First-principles data

| Compound | Symmetry | Case | Theory | Remark | Result | measured |
|---|---|---|---|---|---|---|
| AlBAs2 | R3m | P = 10 GPa | r2SCAN+D3(BJ) | - | volume 16.4 Å³/atom | - |
| TlPbTeI | R3m | - | r²SCAN | - | density 7.034 g/cm³; mean distance to the nearest neighbour 3.303 Å; lattice constant a 4.644 Å; lattice constant c 25.26 Å; mean distance from the I site to its 6 nearest neighbours 3.537 Å | - |
| ZrIr2Cu | P4/mmm | - | r²SCAN | - | density of states within about 0.2 eV of the Fermi level 0.785 states/eV per atom; mean Fermi velocity 3.300 10⁵ m/s; Drude plasma energy (mean over directions) 4.598 eV; Drude plasma energy (in the basal plane) 5.058 eV; Drude plasma energy (along c) 3.502 eV; resistivity times mean free path, ρλ (mean over directions) 10.65 10⁻¹⁶ Ω m² | - |
| Mg3CdSe4 | R-3m | - | LMBJ | - | calculated band gap 2.05 eV | - |
| fluorite-type PtIn2 | - | -1.2% biaxial strain parallel to (111) | r²SCAN | - | lowest optical phonon at the zone centre (negative if imaginary) 135.8 cm⁻¹ | - |
| WNi3 | I4/mmm | - | GGA-PBEsol | - | lowest optical phonon at the zone centre (negative if imaginary) 184.0 cm⁻¹ | - |
| WVN2 | P-6 | - | PBEsol+DMFT | - | largest lasting moment of a d shell in the paramagnet 0.167 μB; largest instantaneous moment of a d shell 1.707 μB; mass enhancement of the quasiparticles 1.179 | - |
| YCuAl5 | P4/mmm | - | GGA-PBEsol | - | lowest optical phonon at the zone centre (negative if imaginary) 138.7 cm⁻¹ | - |
| Ga5Sb3Se3 | Pmm2 | - | r2SCAN-L | - | volume 28.3 Å³/atom | - |
| Zr2Pd3Ag | P4mm | - | HSE | doubtful: it includes the strain energy of another functional's geometry | energy of formation -0.77 eV/atom | - |
| Fe2Pt | Cmmm | - | r²SCAN | - | energy of formation -0.22 eV/atom | - |
| Ga2AlB2Sb5 | Cm | - | r²SCAN | - | mean electron mass 0.30 m_e | - |
| BaAl2O4 (barium aluminate) | Ama2 | +2% biaxial strain parallel to (001) | SCAN+rVV10 | - | volume 15.0 Å³/atom | unstrained BaAl2O4 (P6322): volume = 14.82 Å³/atom (diffraction) |
| Ca2BiIO6 | R3 | - | GAM | without LO-TO splitting | top optical phonon 657 cm-1 | - |
| ordered Sn0.25Ge0.25Si0.5O2 | C2/m | - | r²SCAN | - | calculated band gap 3.51 eV | - |
| SrCaNBr | P-3m1 | on the lattice of SrCaNI | SG4 | - | lowest optical phonon at the zone centre (negative if imaginary) 36.76 cm⁻¹; mean electronic relative permittivity 5.053; long-wavelength refractive index (mean over directions) 2.248; birefringence (extraordinary less ordinary index) -0.048 | - |
| CsCl-type IrAl | - | +0.75% biaxial strain parallel to (110) | r2SCAN-L | - | calculated band gap 0.00 eV | - |
| ordered K2S0.5Se0.5 | P4/mmm | - | HSE | - | calculated band gap 3.12 eV | - |
| RbNaS | P-6m2 | - | GGA-PBEsol | - | elastic constant C13 5.38 GPa; elastic constant C33 30.65 GPa; elastic constant C44 6.42 GPa; Poisson's ratio (Hill average) 0.302; longitudinal speed of sound in a polycrystal 3.555 km/s; transverse speed of sound in a polycrystal 1.892 km/s | - |
| Sr3InO | Pm-3m | +2% biaxial strain in the (001) plane, other dimensions held | HSE | without LO-TO splitting | top optical phonon 220 cm-1 | - |
| InGaSb2O8 | P-1 | - | MACE-MPA-0 (machine-learned potential) | - | energy of formation -1.72 eV/atom | - |
| VNiSi | C2/m | - | r²SCAN | - | energy of formation -0.45 eV/atom | - |
| SrY2O4 (strontium yttrium oxide) | Cmcm | - | r2SCAN+rVV10 | doubtful: it includes the strain energy of another functional's geometry | energy of formation -3.67 eV/atom | - |
| 3R-molybdenum disulfide | - | under uniaxial strain of +2% in the [1-100] direction | r2SCAN+D3(BJ) | - | calculated smallest direct gap 1.704 eV | - |
| VMnIrNi | Pmmm | +2% strain along the [100] axis, no transverse cell relaxation | PBEsol+SOC | doubtful | calculated band gap 0.00 eV | - |
| Sc6As2PS3 | C2/m | - | GGA-PBEsol | - | volume 18.2 Å³/atom | - |
| Li2BiSbSe4 | P2/m | - | HSE | without LO-TO splitting | top optical phonon 235 cm-1 | - |
| MoNb3C2N2 | P3m1 | - | r²SCAN | - | energy of formation -0.75 eV/atom | - |
| Pb2CdSnSe4 | R3m | - | SCAN | - | hole mass (harmonic mean over directions) 0.238 m_e | - |
| RhPTe | P213 | - | HSE | - | calculated band gap 1.26 eV | - |
| MgHg4STe4 | I-4m2 | - | MACE-MPA-0 (machine-learned potential) | - | energy of formation -0.30 eV/atom | - |
| CdC2N2Se2 | C2/c | - | r²SCAN | - | lowest optical phonon at the zone centre (negative if imaginary) 22.47 cm⁻¹; mean electronic relative permittivity 3.782; long-wavelength refractive index (mean over directions) 1.945 | - |